According to DFT (r2SCAN), Y₂Al₃Si₂ (C2/m, no. 12) (-2.4% (100) biaxial strain) has a cell parameter a of 10.26 Å, a b-axis lattice constant of 3.944 Å, a lattice parameter c of 6.454 Å, a mass per unit volume of 4.073 g/cm³, a ⟨d_NN⟩ of 2.614 Å and a shortest Si–neighbor distance in the first coordination shell of 2.367 Å. In the lab, Y2Al3Si2 (C2/m) shows a = 10.22, b = 4.035, c = 6.617 Å (X-ray diffraction, on the paper's own axes).

At the r²SCAN+rVV10 level, Mo₃VSe₃Te₅ (P3m1, no. 156) (pressure: 3 GPa) shows a cell parameter a of 3.426 Å, a lattice parameter c of 26.39 Å, a mass per unit volume of 7.513 g/cm³, a ⟨d_NN⟩ of 2.607 Å, a shortest Se–neighbor distance in the first coordination shell of 2.473 Å and a largest Se–ligand distance in the first coordination shell of 2.542 Å.

According to DFT (r2SCAN), Ni₂Cu₃Ag₃Al₂ (Pm, no. 6) has a cell parameter a of 4.639 Å, a b-axis lattice constant of 2.745 Å, a lattice parameter c of 10.84 Å, a mass per unit volume of 8.264 g/cm³, a ⟨d_NN⟩ of 2.554 Å and an angle β between the conventional lattice vectors a and c of 93.51 degrees.

At the DFT (r2SCAN) level, Ca₂MgRhO₆ (R3̄, no. 148) (remark: not the ground state) shows a cell parameter a of 5.504 Å, a lattice parameter c of 13.09 Å, a mass per unit volume of 4.401 g/cm³, a ⟨d_NN⟩ of 2.011 Å, a shortest Ca–neighbor distance in the first coordination shell of 2.330 Å and a largest Ca–ligand distance in the first coordination shell of 2.330 Å.

At the DFT (r2SCAN) level, ZrIrSn (P6̄2m, no. 189) shows a cell parameter a of 7.313 Å, a lattice parameter c of 3.746 Å, a mass per unit volume of 11.55 g/cm³ and a ⟨d_NN⟩ of 2.768 Å. When it is measured, a = 7.32, c = 3.661 Å (diffraction).

At the DFT (r2SCAN) level, Cd₃SSe₂ (P3m1, no. 156) shows a cell parameter a of 4.283 Å, a lattice parameter c of 20.96 Å, a mass per unit volume of 5.260 g/cm³, a ⟨d_NN⟩ of 2.601 Å, a shortest Se–neighbor distance in the first coordination shell of 2.640 Å and a largest Se–ligand distance in the first coordination shell of 2.665 Å.

At the DFT (r2SCAN) level, Sc₂ZrNiCu₂Ga₃ (Amm2, no. 38) shows a cell parameter a of 3.470 Å, a b-axis lattice constant of 12.00 Å, a lattice parameter c of 6.866 Å, a mass per unit volume of 6.693 g/cm³ and a ⟨d_NN⟩ of 2.589 Å.

At the hybrid DFT (HSE06) level, KCO₂H (Cmcm, no. 63) (+1% (100) biaxial strain) shows a cell parameter a of 5.879 Å, a b-axis lattice constant of 6.934 Å, a lattice parameter c of 7.118 Å, a mass per unit volume of 1.925 g/cm³, a ⟨d_NN⟩ of 1.517 Å and a shortest K–neighbor distance in the first coordination shell of 2.854 Å.

At the DFT (r2SCAN) level, Ti4PtGa (I422) (+1.6% biaxial strain in the (110) plane) shows a cell parameter a of 6.234 Å, a lattice parameter c of 5.189 Å, a mass per unit volume of 7.521 g/cm³, a ⟨d_NN⟩ of 2.661 Å, a shortest Ti–neighbor distance in the first coordination shell of 2.674 Å and a largest Ti–ligand distance in the first coordination shell of 2.716 Å.

According to HSE06+D3, γ-GaSe has a cell parameter a of 3.759 Å, a lattice parameter c of 24.42 Å, a mass per unit volume of 4.958 g/cm³, a ⟨d_NN⟩ of 2.453 Å, a shortest Se–neighbor distance in the first coordination shell of 2.457 Å and a largest Se–ligand distance in the first coordination shell of 2.457 Å. When it is measured, a = 3.755, c = 23.92 Å (3-layer polytype). When GaSe (phase not stated) is measured, the density is 5.03 g/cm³ (298 K).

According to hybrid DFT (HSE06), Cu₂CdSiSe₂Te₂ (Fmm2, no. 42) (-1.5% (100) biaxial strain) has a cell parameter a of 8.486 Å, a b-axis lattice constant of 8.374 Å, a lattice parameter c of 11.25 Å, a mass per unit volume of 5.658 g/cm³, a ⟨d_NN⟩ of 2.443 Å and a shortest Cu–neighbor distance in the first coordination shell of 2.443 Å.

According to DFT (r2SCAN), HfZr₄CN₄ (R3m, no. 160) (+0.5% uniaxial strain parallel to [11̄00]) has a cell parameter a of 3.265 Å, a lattice parameter c of 39.76 Å, a mass per unit volume of 8.321 g/cm³, a ⟨d_NN⟩ of 2.276 Å, a shortest Zr–neighbor distance in the first coordination shell of 2.278 Å and a largest Zr–ligand distance in the first coordination shell of 2.382 Å.

At the DFT (PBEsol) level, MnAl₂Ge (Cmcm, no. 63) (+3% (010) biaxial strain) shows a cell parameter a of 3.939 Å, a b-axis lattice constant of 7.225 Å, a lattice parameter c of 8.117 Å, a mass per unit volume of 5.220 g/cm³, a ⟨d_NN⟩ of 2.488 Å and a shortest Al–neighbor distance in the first coordination shell of 2.641 Å.

According to DFT (r2SCAN), Hg2SSe (R3m) (R3m order with 50% unlike pairs) has a cell parameter a of 4.286 Å, a lattice parameter c of 42.08 Å, a mass per unit volume of 7.623 g/cm³ and a ⟨d_NN⟩ of 2.596 Å.

At the hybrid DFT (HSE06) level, Cs₂RbTl₃I₆ (C2/m, no. 12) (-2.4% (001) biaxial strain) shows a cell parameter a of 8.851 Å, a b-axis lattice constant of 15.32 Å, a lattice parameter c of 9.282 Å, a mass per unit volume of 4.803 g/cm³, a ⟨d_NN⟩ of 3.608 Å and a shortest Cs–neighbor distance in the first coordination shell of 3.812 Å.

According to DFT (r2SCAN), Si₅Ge₄Sn (Imm2, no. 44) has a cell parameter a of 3.981 Å, a b-axis lattice constant of 3.986 Å, a lattice parameter c of 28.27 Å, a mass per unit volume of 4.070 g/cm³ and a ⟨d_NN⟩ of 2.421 Å.

According to DFT (r2SCAN), Zr₂CoPtCu₂Al₂ (P4̄m2, no. 115) has a cell parameter a of 4.380 Å, a lattice parameter c of 6.297 Å, a mass per unit volume of 8.490 g/cm³ and a ⟨d_NN⟩ of 2.671 Å.

According to DFT (r2SCAN), Ca₄Bi₃SbO₁₄ (C2/m, no. 12) has a cell parameter a of 12.97 Å, a b-axis lattice constant of 7.578 Å, a lattice parameter c of 7.634 Å, a mass per unit volume of 6.165 g/cm³, a ⟨d_NN⟩ of 2.104 Å and an angle β between the conventional lattice vectors a and c of 125.5 degrees.

At the DFT (PBEsol) level, LuAu3As2 (C2/m) (at 5 GPa) shows a cell parameter a of 15.37 Å, a b-axis lattice constant of 4.236 Å, a lattice parameter c of 7.172 Å, a mass per unit volume of 13.60 g/cm³, a ⟨d_NN⟩ of 2.575 Å and a shortest Lu–neighbor distance in the first coordination shell of 2.794 Å.

According to HSE06+D3, AlGaS₂Se (Cmc2₁, no. 36) (-1.6% (010) biaxial strain) has a cell parameter a of 3.604 Å, a b-axis lattice constant of 19.54 Å, a lattice parameter c of 5.825 Å, a mass per unit volume of 3.884 g/cm³, a ⟨d_NN⟩ of 2.285 Å and a shortest Ga–neighbor distance in the first coordination shell of 2.200 Å.

At the hybrid DFT (HSE06) level, chalcopyrite AgAlSe2 (I-42d) (-0.5% uniaxial strain along [001]) shows a cell parameter a of 6.018 Å, a lattice parameter c of 10.92 Å, a mass per unit volume of 4.919 g/cm³, a ⟨d_NN⟩ of 2.465 Å, a shortest Se–neighbor distance in the first coordination shell of 2.396 Å and a largest Se–ligand distance in the first coordination shell of 2.674 Å. As measured, unstrained AgAlSe2 (chalcopyrite, I-42d) has a = 5.968, c = 10.77 Å (298 K) and a density of 5.07 g/cm³ (X-ray).

At the DFT (r2SCAN) level, MgCd₂Hg₂Te₅ (C2/m, no. 12) shows a cell parameter a of 14.26 Å, a b-axis lattice constant of 4.246 Å, a lattice parameter c of 10.51 Å, a mass per unit volume of 7.598 g/cm³, a ⟨d_NN⟩ of 2.983 Å and an angle β between the conventional lattice vectors a and c of 117.7 degrees.

At the rVV10 level, Ba₄PdCuZn₂ (P6̄m2, no. 187) shows a cell parameter a of 4.559 Å, a lattice parameter c of 16.57 Å, a mass per unit volume of 4.733 g/cm³ and a ⟨d_NN⟩ of 3.019 Å.

At the DFT (r2SCAN) level, CrNi6Sb (P4/mmm) shows a cell parameter a of 3.626 Å, a lattice parameter c of 7.175 Å, a mass per unit volume of 9.258 g/cm³ and a ⟨d_NN⟩ of 2.510 Å.

According to DFT (r2SCAN), Ag₂CO₃ (P2₁/m, no. 11) (-0.75% uniaxial strain parallel to [100]) has a cell parameter a of 3.150 Å, a b-axis lattice constant of 9.661 Å, a lattice parameter c of 4.922 Å, a mass per unit volume of 6.125 g/cm³, a ⟨d_NN⟩ of 1.600 Å and a shortest C–neighbor distance in the first coordination shell of 1.288 Å. In the lab, Ag2CO3 (P21/m) shows a = 4.852, b = 9.549, c = 3.254 Å (295 K, synchrotron X-ray powder diffraction, on the paper's own axes). In the lab, unstrained Ag2CO3 (P21/m) shows a density of 6.1 g/cm³.

At the r²SCAN+D3(BJ) level, V₂MoS₈ (Cmm2, no. 35) (pressure: 0.5 GPa) shows a cell parameter a of 4.356 Å, a b-axis lattice constant of 22.23 Å, a lattice parameter c of 5.713 Å, a mass per unit volume of 2.727 g/cm³, a ⟨d_NN⟩ of 2.143 Å and a shortest S–neighbor distance in the first coordination shell of 2.005 Å.

At the DFT (r2SCAN) level, Hf₂ZrTiN₄ (C2/m, no. 12) (+2% uniaxial strain parallel to [100]) shows a cell parameter a of 10.70 Å, a b-axis lattice constant of 3.151 Å, a lattice parameter c of 5.470 Å, a mass per unit volume of 10.10 g/cm³, a ⟨d_NN⟩ of 2.209 Å and a shortest Zr–neighbor distance in the first coordination shell of 2.270 Å.

According to DFT (PBEsol), Zn₂SnSe₄ (I4̄2m, no. 121) has a cell parameter a of 5.596 Å, a lattice parameter c of 11.15 Å, a mass per unit volume of 5.379 g/cm³ and a ⟨d_NN⟩ of 2.468 Å.

According to DFT (PBEsol), Gd₂CuO₄ (I4/mmm, no. 139) (pressure: 8 GPa) has a cell parameter a of 3.811 Å, a lattice parameter c of 11.51 Å, a mass per unit volume of 8.778 g/cm³, a ⟨d_NN⟩ of 2.093 Å, a shortest O–neighbor distance in the first coordination shell of 1.906 Å and a largest O–ligand distance in the first coordination shell of 2.234 Å. In experiments on Gd2CuO4 (I4/mmm) at ambient pressure, a = 3.892, c = 11.878 Å (diffraction).

At the DFT (r2SCAN) level, Ba₅Ga₅Sn (P6̄m2, no. 187) shows a cell parameter a of 6.066 Å, a lattice parameter c of 10.82 Å, a mass per unit volume of 5.560 g/cm³ and a ⟨d_NN⟩ of 3.123 Å. Experiment gives it a = 5.995, c = 10.86 Å (diffraction).

According to DFT (r2SCAN), BaAu5 (P6/mmm) has a cell parameter a of 5.817 Å, a lattice parameter c of 4.558 Å, a mass per unit volume of 13.95 g/cm³ and a ⟨d_NN⟩ of 2.919 Å. Experiment gives it a = 5.69, c = 4.542 Å (diffraction).

According to DFT (r2SCAN), Mo2Co3Si4 (Imm2) (+1.2% biaxial strain in the (001) plane) has a cell parameter a of 3.893 Å, a b-axis lattice constant of 11.73 Å, a lattice parameter c of 5.413 Å, a mass per unit volume of 6.465 g/cm³, a ⟨d_NN⟩ of 2.354 Å and a shortest Mo–neighbor distance in the first coordination shell of 2.366 Å.